First-principles data

Formula, Space group, Case, Functional, Remark, Result, experiment
TaWSiGe₃, "C2, #5", -, r2SCAN, -, formation energy 0.01 eV per atom, -
Ca₃GeO₅, "I4/mcm, #140", -, r2SCAN, -, density 3.924 g/cm³; mean distance to the nearest neighbour 2.040 Å; lattice constant a 6.487 Å; lattice constant c 10.97 Å, "Ca3GeO5 (triclinic, P-1): density = 3.55 g/cm³"
AuK₅P₂, "R-3m, #166", -, MACE-MPA-0 (machine-learned potential), -, formation energy -0.37 eV per atom, -
VNi5Cu2, I4/mmm, -1.2% biaxial strain in the (001) plane, r2SCAN, -, volume 10.8 Å³ per atom, -
C14H8S2, P21/c, -, SevenNet-l3i5+D3(BJ) (machine-learned potential), -, formation energy 0.00 eV per atom, -
GaCuPtSc, "F-43m, #216", -, LDA, -, volume 14.7 Å³ per atom, -
GaZnTiMg, "Pmmm, #47", -, vdW-DF-C09, -, density of states within about 0.2 eV of the Fermi level 0.448 states/eV per atom; mean Fermi velocity 4.375 10⁵ m/s; shear modulus (Hill average) 64.57 GPa; Young's modulus (Hill average) 157.9 GPa; Poisson's ratio (Hill average) 0.223; longitudinal speed of sound in a polycrystal 5.770 km/s, -
CoPt2Pd2, I4/mmm, -, EAM (force field), -, shear modulus (Hill average) 62.28 GPa; Young's modulus (Hill average) 172.0 GPa; elastic constant C11 354.1 GPa; elastic constant C12 176.2 GPa; elastic constant C13 213.5 GPa; elastic constant C33 261.2 GPa, -
Sn₂In₅, "C2/m, #12", -, PBEsol, doubtful, density of states within about 0.2 eV of the Fermi level 0.450 states/eV per atom, -
U3O8, Cmmm, +2.25% biaxial strain in the (010) plane, PBEsol, -, net magnetic moment 0.18 μB per atom, -
ScC₂, "C2/m, #12", -, HSE06, -, calculated band gap 0.00 eV, -
MnIn12, Im-3, -, PBEsol, -, net magnetic moment 0.26 μB per atom, -
HgAuTa₄C₂, "P-6m2, #187", -, MS-B86bl, -, formation energy -0.43 eV per atom, -
NiIrHfSi₂, "Cccm, #66", -, r2SCAN, -, density of states within about 0.2 eV of the Fermi level 0.381 states/eV per atom, -
Hg₂Cu₄SiGeS₄Se₄, "P1, #1", (010) plane strained biaxially by -2.4%, PBEsol, -, "energy relative to the unstrained cell 10.13 meV/atom; mean in-plane stress, positive in tension -3.158 GPa", -
PtPdZr₁₀, "C2/m, #12", -, r²SCAN+SOC, -, formation energy -0.26 eV per atom, -
VMo3SSe7, Pm, -, r²SCAN+D3(BJ), -, density of states within about 0.4 eV of the Fermi level 0.293 states/eV per atom, -
HgMnF₂, "C2/m, #12", (001) plane strained biaxially by +1%, HSE06, -, net magnetic moment 0.00 μB per atom, -
h-BN, P63/mmc, -, LDA, -, calculated smallest direct gap 3.432 eV, "BN (hexagonal (h-BN), P63/mmc): smallest direct gap = 6.4 eV (film, 300 K, photocurrent spectroscopy)"
VNiCo₄S₈, "R3m, #160", -, r2SCAN, -, net magnetic moment 0.19 μB per atom, -
Pt5Al3, Pbam, -, r2SCAN, -, elastic Debye temperature 301.8 K, -
Co₃Ru₃MoTa, "P-4m2, #115", -, PBEsol, -, density of states within about 0.2 eV of the Fermi level 0.929 states/eV per atom, -
Ni₁₁Hf₉, "I4/m, #87", pressurized to 2 GPa, PBEsol, -, volume 14.9 Å³ per atom, -
Ti3NbCN2, Imm2, on the lattice of Hf3NbCN2, LDA, -, density of states within about 0.2 eV of the Fermi level 0.640 states/eV per atom, -
Pd₂HfLi, "Fm-3m, #225", -, HSE06, -, formation energy -0.70 eV per atom, -
Lu₂KRbP₂O, "I4mm, #107", -, r2SCAN, -, volume 24.8 Å³ per atom, -
SnInBiTe4, -, sheet, AM05, -, calculated band gap 0.33 eV, -
NiGeO₂, "P1, #1", pressurized to 4 GPa, PBEsol, -, volume 10.3 Å³ per atom, -
CoPt4Cu3, P3m1, -, EAM (force field), -, shear modulus (Hill average) 50.98 GPa; Young's modulus (Hill average) 140.2 GPa; elastic constant C11 275.4 GPa; elastic constant C12 181.3 GPa; elastic constant C13 130.1 GPa; elastic constant C33 255.3 GPa, -
NiPt₄Fe₅, "P4/mmm, #123", -1.5% [001] uniaxial strain, HSE12s, -, net magnetic moment 1.91 μB per atom, -
gallium(III) sulfide, "R-3m, #166", -, r²SCAN+D3(BJ), -, volume 18.8 Å³ per atom, "Ga2S3 (Cc): volume = 21.34 Å³/atom (294 K, diffraction)"
Mg2Ni, Fm-3m, -, EAM (force field), -, longitudinal speed of sound in a polycrystal 4.417 km/s; transverse speed of sound in a polycrystal 1.392 km/s; elastic Debye temperature 168.1 K, "Mg2Ni (P6222): Debye temperature = 420 K (Ni-site Debye temperature only, from gamma-ray scattering, nuclear resonant photon scattering)"